First-principles data

1. CoPt2Ni (P4/mmm): MVS magnetic moment 0.96 μ_B/atom
2. Ba$_2$ScSnO$_6$ (Fm-3m), neutral interstitial hydrogen, 30-atom cell, μ$_i$ = μ$_i$(pure element): HSE (remark: doubtful: it includes the strain energy of another functional's geometry) formation energy E$_f$ -2.62 eV
3. LiSr$_4$Bi$_3$O$_{12}$ (Im-3m): mBJ electron effective mass 0.46 m₀
4. Cs$_2$NaFeCl$_6$ double perovskite, (110) facet, 14.5 Å thin film: HISS computed E$_g$ 3.56 eV [measured: Cs2NaFeCl6 (Fm-3m): optical gap 2.1 eV (roughly, at room temperature, by optical absorption and photoluminescence, on a single crystal)]
5. Hf$_2$Ti$_4$In$_3$ (C2/m), (100) facet, 6.9 Å thin film: GGA-PBEsol surface energy σ 1.78 J/m2
6. Cs2RbTaS2Se2 (Fmm2): r²SCAN cell volume per atom 38.1 Å³/atom
7. RhPd$_4$ (R-3m), neutral interstitial nitrogen, 35-atom supercell, Pd-rich conditions: SevenNet-0 (machine-learned potential) formation energy E$_f$ 0.75 eV
8. TiNb3Mo4 (Pmmm), Hf substituting for Nb (site 1 of 2), 8.33% Hf: r²SCAN length of lattice vector a 3.215 Å, cell parameter along the b axis 4.547 Å, c lattice constant 9.032 Å, ⟨d$_{NN}$⟩ (dopant site, 8-fold coordination) 2.819 Å, per-atom volume change ΔV/V$_0$ 0.326 %
9. Co$_4$Al$_3$Ga$_5$ (P-43m): WC near-Fermi-level density of states (DOS, window half-width ≈ 0.4 eV) 0.612 states/eV per atom
10. Y$_2$CuGeBi (P6$_3$/mmc), lanthanum atom occupying an yttrium lattice site, on 1 of 12 sublattice sites: r2SCAN+SOC near-Fermi-level density of states (DOS, window half-width ≈ 0.4 eV) 0.248 states/eV per atom
11. Pd$_2$PtAl (P4/mmm): MS1 near-Fermi-level density of states (DOS, window half-width ≈ 0.4 eV) 0.672 states/eV per atom, Pt$_3$Al–Pd$_3$Al mixing energy (Pm-3m endmembers as reference) -3.770 meV per atom
12. HfTe$_5$ (Cmcm), tin atom occupying a hafnium lattice site, on 1 of 6 sublattice sites: r²SCAN (remark: doubtful: it includes the strain energy of another functional's geometry) energy of substitution 3.75 eV
13. Sr2RhNi3Sb4 (C222), Cu substituting for Ni (4-fold site), 1 in 9: r²SCAN (remark: doubtful: the k-mesh, or the interpolation on it, may be too coarse) length of lattice vector a 6.423 Å, cell parameter along the b axis 6.440 Å
14. Li$_2$TiTeO$_6$ (R3), zinc atom occupying a lithium lattice site (3-fold site), on 1 of 8 sublattice sites: HSE (remark: doubtful: it includes the strain energy of another functional's geometry) energy of substitution 2.58 eV
15. Co$_3$AgCu$_2$ (P3m1), (11-20) facet, 3.8 Å thin film: r²SCAN (remark: doubtful) spin polarization near the Fermi level -41.07 %
16. Ba$_2$SbSnP (P2$_1$/m), (010) facet, 4.6 Å thin film: HSE IP 3.95 eV